We ran PBE+U on Pt3VO4F3 (R3) and found that its unit-cell edge length a is 10.96 Å and its cell length c is 5.314 Å.
We ran GGA-PBE on α-silicon nitride ((0001) plane strained biaxially by -3%) and found that its unit-cell edge length a is 7.579 Å, its cell length c is 5.762 Å, its D_calc is 3.251 g/cm³, its avg. NN distance r_NN is 1.717 Å, its shortest N–neighbor distance in the first coordination shell is 1.706 Å and its maximum first-shell N–neighbour separation r_max is 1.747 Å. As measured, unstrained Si3N4 (trigonal, P31c) has a density of 3.17 g/cm³. As measured, unstrained Si3N4 (α, P31c) has a = 7.753, c = 5.618 Å (X-ray diffraction).
We ran GGA-PBEsol on rock-salt VC (Fm-3m) and found that its unit-cell edge length a is 4.116 Å, its D_calc is 5.997 g/cm³, its avg. NN distance r_NN is 2.058 Å, its shortest C–neighbor distance in the first coordination shell is 2.058 Å and its maximum first-shell C–neighbour separation r_max is 2.058 Å. In experiments on VC (Fm-3m), a = 4.165 Å (B1) and the density is 5.8 g/cm³.
We ran GGA-PBEsol on TiNbO4 (I-4m2) and found that its unit-cell edge length a is 3.903 Å, its cell length c is 9.558 Å, its D_calc is 4.671 g/cm³, its avg. NN distance r_NN is 1.988 Å, its shortest O–neighbor distance in the first coordination shell is 1.988 Å and its maximum first-shell O–neighbour separation r_max is 2.012 Å.
When VWN2Se2 (P4/mmm) (+3% biaxial strain in the (001) plane) is calculated with PBE+D3(BJ), the unit-cell edge length a is 4.150 Å, the cell length c is 5.121 Å, the D_calc is 7.921 g/cm³, the avg. NN distance r_NN is 2.237 Å, the shortest Se–neighbor distance in the first coordination shell is 2.560 Å and the maximum first-shell Se–neighbour separation r_max is 2.935 Å.
We ran GGA-PBEsol on CoFe (Pm-3m) and found that its unit-cell edge length a is 2.797 Å, its D_calc is 8.708 g/cm³, its avg. NN distance r_NN is 2.423 Å, its shortest Co–neighbor distance in the first coordination shell is 2.423 Å and its maximum first-shell Co–neighbour separation r_max is 2.423 Å. In experiments on it, a = 2.856 Å (wairauite) and the density is 8.23 g/cm³ (wairauite, calculated from X-ray cell).
We ran LDA on NiAl4 (C2/m) (at 10 GPa) and found that its unit-cell edge length a is 8.779 Å, its b is 2.716 Å, its cell length c is 6.408 Å, its D_calc is 4.235 g/cm³ and its avg. NN distance r_NN is 2.492 Å.
When Zn2PCl (P3m1) (+2% biaxial strain in the (0001) plane) is calculated with PBE+D3(BJ), the unit-cell edge length a is 4.039 Å, the cell length c is 6.466 Å, the D_calc is 3.585 g/cm³, the avg. NN distance r_NN is 2.359 Å, the shortest Zn–neighbor distance in the first coordination shell is 2.258 Å and the maximum first-shell Zn–neighbour separation r_max is 2.581 Å.
When Ba2PbSnO6 (P4/mmm) is calculated with GGA-PBEsol, the unit-cell edge length a is 5.959 Å, the cell length c is 4.213 Å, the D_calc is 7.732 g/cm³, the avg. NN distance r_NN is 2.255 Å, the shortest Sn–neighbor distance in the first coordination shell is 2.055 Å and the maximum first-shell Sn–neighbour separation r_max is 2.107 Å.
When LuMn4Cu3O12 (Im-3) is calculated with PBE+U, the unit-cell edge length a is 7.388 Å. Experimentally, it has a = 7.241 Å (295 K, neutron or synchrotron X-ray diffraction).
We ran PBE+D3(BJ) on WMoSe2Te2 (P3m1) and found that its unit-cell edge length a is 3.387 Å, its cell length c is 13.25 Å, its D_calc is 8.741 g/cm³ and its avg. NN distance r_NN is 2.601 Å.
We ran r²SCAN on LaHfNO2 (Pmma) and found that its unit-cell edge length a is 5.924 Å, its b is 3.973 Å, its cell length c is 5.948 Å, its D_calc is 8.621 g/cm³ and its avg. NN distance r_NN is 2.149 Å.
When ordered FeSe0.25Te0.75 (P4mm) is calculated with PBE+D3(BJ), the unit-cell edge length a is 3.576 Å, the cell length c is 12.26 Å, the D_calc is 7.255 g/cm³ and the avg. NN distance r_NN is 2.492 Å.
We ran GGA-PBE on molybdenum mononitride (MoN) (P63/mmc) (under 8 GPa pressure) and found that its unit-cell edge length a is 2.837 Å, its cell length c is 11.35 Å, its D_calc is 9.234 g/cm³, its avg. NN distance r_NN is 2.151 Å, its shortest Mo–neighbor distance in the first coordination shell is 2.136 Å and its maximum first-shell Mo–neighbour separation r_max is 2.198 Å. As measured, MoN (hexagonal) at ambient pressure has a density of 9.2 g/cm³ (298 K).
We ran rev-vdW-DF2 on Ni2PAsSe6 (Cm) and found that its unit-cell edge length a is 6.231 Å, its b is 10.79 Å, its cell length c is 6.476 Å, its D_calc is 5.528 g/cm³, its avg. NN distance r_NN is 2.352 Å and its lattice angle β of the conventional cell is 105.8 degrees.
When Fe2Co3Pt3 (P-4m2) is calculated with GGA-PBE, the unit-cell edge length a is 3.743 Å, the cell length c is 7.487 Å, the D_calc is 13.84 g/cm³, the avg. NN distance r_NN is 2.605 Å, the shortest Co–neighbor distance in the first coordination shell is 2.590 Å and the maximum first-shell Co–neighbour separation r_max is 2.700 Å.